First-principles data

Calculations on a (010) slab of AlAs3GaIn (Imm2, orthorhombic) (4.1-Å-thick slab) with DFT-PBEsol yield an ionization energy of 5.23 eV. With HSE06@PBE, we obtain for a (010) slab of GeSi (Ama2, orthorhombic) (film thickness: 11.1 Å, termination: H) an ionization energy of 5.09 eV. Calculations on a (010) slab of Ge3Si2Sn (Imm2, orthorhombic) (film thickness: 12.1 Å, termination: H) with HSE06@PBE yield an ionization energy of 4.48 eV. With DFT-r2SCAN, we obtain for a (11-20)-oriented film of Cd2Sb2Sr (ca. 9 Å thick, outermost antimony exchanged for arsenic) an ionization energy of 3.88 eV. With DFT-PBEsol, we obtain for a (100) slab of β-Ga2O3 (C2/m, monoclinic) (18.2-Å-thick slab) an ionization energy of 7.08 eV. With DFT-PBEsol, we obtain for a (111) slab of CaF2 (Fm-3m, cubic) (9.2-Å-thick slab) an ionization energy of 8.07 eV. In the lab, CaF2 (Fm-3m) shows an ionisation energy of 11.96 eV (printed as work function, counted from valence band top). Calculations on a (0001) slab of Al2S3 (R-3c, rhombohedral) (5.4-Å-thick slab) with DFT-PBEsol yield an ionization energy of 5.96 eV. Calculations on the (001) surface of MgO (Fm-3m) (8.4 Å film) with DFT-PBEsol yield an ionization energy of 5.27 eV. As measured, MgO (Fm-3m) has an ionisation energy of 6.7 eV (MIES). With DFT-PBEsol, we obtain for a (110) slab of chalcopyrite AgAlSe2 (I-42d, tetragonal) (8.5-Å-thick slab) an ionization energy of 5.79 eV. Calculations on a (010) slab of GeN2OSi (Cm, monoclinic) (9.0-Å-thick slab) with r2SCAN+rVV10 yield an ionization energy of 6.83 eV. With PBE+D3, we obtain for a (11-20) slab of MgO4Zn3 (R-3m, rhombohedral) (7.6-Å-thick slab) an ionization energy of 4.90 eV. With r2SCAN+D3(BJ), we obtain for the (10-10) surface of wurtzite MgSe (P63mc) (18.3 Å film) an ionization energy of 6.51 eV. Calculations on a sheet of α-SnO (P4/nmm) (4 layers) with PBE+D3(BJ) yield an ionization energy of 4.20 eV. Experiment gives SnO (P4/nmm) an ionisation energy of 4.65 eV (film, p-type, measured in air, photoelectron spectroscopy in air). With PBE+D3(BJ), we obtain for a (100) slab of MgS2SeZn2 (I-4m2, tetragonal) (4.0-Å-thick slab) an ionization energy of 5.95 eV. Calculations on a (001) slab of pyrite-type O2Sn (Pa-3, cubic) (7.7-Å-thick slab) with RPBE yield an ionization energy of 7.05 eV. As measured, O2Sn (P42/mnm) has an ionisation energy of 8.6 eV. With PBE0@PBE, we obtain for a 2D slab of BN an ionization energy of 7.00 eV. Calculations on a (110) slab of cubic CdS (F-43m, cubic) (10.3-Å-thick slab) with DFT-PBEsol yield an ionization energy of 5.95 eV. When CdS (phase not stated) is measured, the ionisation energy is 6.7 eV (single crystal, (110) face, 1x1 surface). Calculations on a 2D slab of GeSe4Sn (P2/m, monoclinic) (1-layer slab) with rev-vdW-DF2 yield an ionization energy of 5.91 eV. Calculations on a (110) slab of zinc-blende AlAs (4.0-Å-thick slab) with DFT-PBE yield an ionization energy of 5.63 eV. As measured, AlAs (F-43m) has an ionisation energy of 6 eV. Calculations on a (010) slab of AlGaSb2 (Pmc21, orthorhombic) (15.0-Å-thick slab) with HSE06@PBE yield an ionization energy of 4.89 eV. With revPBE, we obtain for a sheet of AlN an ionization energy of 5.37 eV. Calculations on a 2D slab of Ga3SeTe2 (Cm, monoclinic) (1-layer slab) with PBE+D3(BJ) yield an ionization energy of 5.10 eV. Calculations on a (010) slab of CdSb (Pbca, orthorhombic) (12.4-Å-thick slab) with DFT (LDA) yield an ionization energy of 4.61 eV. With DFT-r2SCAN, we obtain for a (110) slab of Pb5Se4Te (C2/m, monoclinic) (8.2-Å-thick slab) an ionization energy of 4.79 eV. Calculations on a 2D slab of GeSb2Se2Te2 (R3m, rhombohedral) (1-layer slab) with rev-vdW-DF2 (remark: doubtful) yield an ionization energy of 5.91 eV. With HSE06@PBE, we obtain for a 2D slab of SSeW (R3m, rhombohedral) (3-layer slab) (remark: doubtful) an ionization energy of 5.80 eV. Calculations on a sheet of GeCrTe3 (R-3) (2 layers) with WC yield an ionization energy of 4.99 eV. With PBE+D3(BJ), we obtain for a 2D slab of CeO2S2Zr (R3m, rhombohedral) (1-layer slab) (remark: doubtful) an ionization energy of 6.88 eV. Calculations on a 2D slab of HfSe2 with DFT-HSE06 yield an ionization energy of 6.09 eV. Calculations on a (110) slab of zinc-blende GaP (F-43m, cubic) (3.8-Å-thick slab) with DFT-PBEsol yield an ionization energy of 5.57 eV. Experiment gives it an ionisation energy of 6.01 eV ((110) face). Calculations on a 2D slab of MoSe2Te2W with HSE06@PBE yield an ionization energy of 5.00 eV. With HSE06@PBE, we obtain for a 2D slab of GaInSe2 (P63mc, hexagonal) (3-layer slab) (remark: doubtful) an ionization energy of 5.53 eV.